Computed values

## MoSeTe in R3m
PBE+D3(BJ) results
remark: without LO-TO splitting
top zone-centre optical mode: 316 cm-1

## AsIn₂P in No. 115
DFT (PBE) results
calculated density: 4.974 g/cm³
mean nearest-neighbour (NN) spacing: 2.615 Å
lattice parameter along the a axis: 4.294 Å
c-axis lattice parameter: 6.075 Å
smallest separation between any indium atom and another atom: 2.600 Å

## GeO₆Si₂ in No. 5, under biaxial strain of -4.5% in the (001) plane
DFT (PBEsol) results
cell volume per atom: 12.1 Å³/atom

## L12 AuCu₃ in No. 221
revPBE results
bulk elastic modulus: 147 GPa
experimental value: bulk modulus 152 GPa